Simulation summary

DFT (LDA) predicts that CuAlTe$_2$ (Pm) (remark: doubtful) has an electron effective mass of 0.32 m0.

DFT-PBEsol gives a neutral H interstitial in SrZrCu10 (Pmmm) (24-atom cell, from the pure elements) an E$_f$ of -0.4 eV.

BEEF-vdW predicts that Cd$_4$ZnS$_4$Te (I-4m2) has an electron effective mass of 0.11 m0.

DFT-PBEsol predicts that Fe$_3$B (Pnma) has a unit-cell parameter a of 5.245 Å, a b lattice parameter of 6.522 Å, a cell parameter along the c axis of 4.320 Å, a density of 8.016 g/cm³, an average nearest-neighbor distance ⟨d$_{NN}$⟩ of 2.044 Å and a closest atom–atom distance of 2.031 Å. Experiment gives Fe3B (Pnma) a = 5.43, b = 6.66, c = 4.45 Å (polycrystal, X-ray and electron diffraction, on the paper's own axes). Experiment gives Fe3B (phase not stated) a density of 7.383 g/cm³ (X-ray).

hybrid DFT (HSE06) gives the (010) surface of Ba2PdPH (P21/m) (4.4 Å film) an E$_{vac}$ − E$_{CBM}$ of 1.1 eV.

DFT (r2SCAN) gives Li$_{Bi}$ in Ba$_2$BiTaO$_6$ (R-3) (sublattice concentration 1/4) (remark: doubtful: the moment doesn't fit the electron count, so bands are partly filled on this k-mesh) a calculated widest gap in the density of states around E$_F$ of 2.615 eV and a calculated gap between the highest occupied and lowest unoccupied levels of 0.000 eV. Experimentally, Ba2BiTaO6 (R-3) has a band gap of 3.2 eV (film, 40 nm, optical absorption).

r2SCAN+D3(BJ) predicts that a neutral Ti interstitial in Rb2LiTiCl6 (P-3m1) (30-atom cell, from the pure elements) (remark: doubtful: it includes the strain energy of another functional's geometry) has an E$_f$ of 1.3 eV.

PET-OMAD-S (machine-learned potential) gives Ge$_{Al}$ in Ca$_4$Zn$_2$Al (R-3m) (sublattice concentration 1/4) an energy of substitution of -0.9 eV.

DFT (LDA) gives the (100) surface of K3InBr4 (I4/mmm) (6.5 Å film) (remark: doubtful: it includes the strain energy of another functional's geometry) a specific surface energy of 0.2 J m⁻².

SevenNet-l3i5 (machine-learned potential) gives Al substituting for Zn in CaScZn4 (F-43m) (1 in 16) an energy of substitution of -0.4 eV.

DFT (LDA) predicts that Zr$_{In}$ in B2 RhIn (dopant: Zr, 12.5%) has an average DOS within approximately ±0.4 eV of the Fermi level of 0.502 states/eV per atom.

hybrid DFT (HSE06) predicts that Sr$_{Ba}$ (next to 4 Ag and 3 Cu) in Ba$_2$AgCu (Pmc2$_1$) (sublattice concentration 1/16) (remark: doubtful: it includes the strain energy of another functional's geometry) has an energy of substitution of 0.0 eV.

BLYP+U predicts that Fe$_{Cu}$ in 2H delafossite CuAlO$_2$ (sublattice concentration 1/8) has a total spin magnetic moment of the cell of 3.001 Bohr magnetons and a largest local spin magnetic moment μ$_{spin}$ of 3.147 Bohr magnetons.

r2SCAN+D4 gives neutral Va$_{In}$ (site 1 of 3) in In$_3$AlAs$_2$Sb$_2$ (P1) (32-atom host supercell) (remark: doubtful) a total spin magnetic moment of the cell of 0.485 Bohr magnetons and a largest local spin magnetic moment μ$_{spin}$ of 0.099 Bohr magnetons.

DFT-PBEsol predicts that N$_{O}$ (site 2 of 3) in LiTaO$_3$ (P-1) (sublattice concentration 1/18) has a total spin magnetic moment of the cell of 1 Bohr magnetons and a largest local spin magnetic moment μ$_{spin}$ of 0.592 Bohr magnetons.

HSE06+D3 gives Al3GaS4F4 (P3m1) a calculated VBM–CBM gap of 5.0 eV.

DFT (LDA) predicts that the Ti$_4$Ru$_5$Sn(1 0 1) surface (P4/mmm) (film thickness 9.0 Å) has a WF of 4.0 eV.

DFT (r2SCAN) gives a (10-10) film of Nb2CoAl3 (about 13 Å thick (on the ordered crystal's own axes), with Ti for the outermost Al) an average DOS within approximately ±0.2 eV of the Fermi level of 0.502 states/eV per atom.

SCAN+rVV10 predicts that the CsLiCdO$_2$(0 1 0) surface (P-1) (film thickness 22.5 Å) (remark: doubtful: it includes the strain energy of another functional's geometry) has a specific surface energy of 0.7 J m⁻².

PET-OMAD-S+D3(BJ) (machine-learned potential) predicts that Al$_5$PSb$_4$ (R3m) has an atomic volume of 26 Å3/atom.

DFT (r2SCAN) gives Fe4PdPtNi10 (P2/m) a formation energy per atom of -0.1 eV atom⁻¹.

DFT (LDA) predicts that BaIrPtS$_4$O$_2$ (C2) (remark: doubtful: it includes the strain energy of another functional's geometry) has a mixing energy relative to BaIrPtO$_6$ and BaIrPtS$_6$ in the P312 structure of -35.05 meV atom⁻¹.

DFT (r2SCAN) predicts that TaW$_2$N$_3$ (P3m1) has an average DOS within approximately ±0.4 eV of the Fermi level of 0.593 states/eV per atom.

DFT-PBEsol predicts that La$_{Sr}$ (14-fold site) in Sr$_5$Bi$_3$ (P6$_3$/mcm) (sublattice concentration 1/20) has a unit-cell parameter a of 9.612 Å, a cell parameter along the c axis of 7.404 Å, a mean dopant–neighbour distance over the 14 closest atoms of 3.769 Å and a change in average atomic volume of -0.514 %.